Simulation summary

1. intermetallic IrCoAl4 [Cmmm], +1.5% uniaxial strain along [100], other dimensions held: DFT (PBE) density of states within about 0.2 eV of the Fermi energy 0.420 states/eV per atom
2. hexagonal La2O3 [P-3m1], -1.5% uniaxial strain along [1-100]: MACE-MPA-0 (machine-learned potential) energy relative to the unstrained structure 0.677 meV atom⁻¹, uniaxial stress (tension positive) -0.899 GPa
3. Bi5SbSe6 [P3m1]: PET-OMAD-S (machine-learned potential) (remark: doubtful: it includes the strain energy of another functional's geometry) enthalpy of formation -0.29 eV/atom
4. B1 lithium chloride: SevenNet-l3i5 (machine-learned potential) atomic volume 17.2 Å³ per atom; vs experiment: volume 17.00 Å³/atom (diffraction)
5. cobalt platinum nickel silicide CoPt2NiSi2 [R3m], at 3 GPa: DFT (r2SCAN) theoretical band-gap energy 0.00 eV
6. CdGeBr6 [R3]: r²SCAN+rVV10 theoretical band-gap energy 1.59 eV
7. BaPbSn2O6 [P4/mmm], -0.5% uniaxial strain along [100]: DFT (PBEsol) energy relative to the unstrained structure 0.301 meV atom⁻¹, uniaxial stress (tension positive) -1.208 GPa
8. intermetallic ScAg2Mg [Fm-3m], -3.6% biaxial strain in the (110) plane: PW91 density of states within about 0.2 eV of the Fermi energy 0.656 states/eV per atom, average Fermi velocity 5.061 10⁵ m/s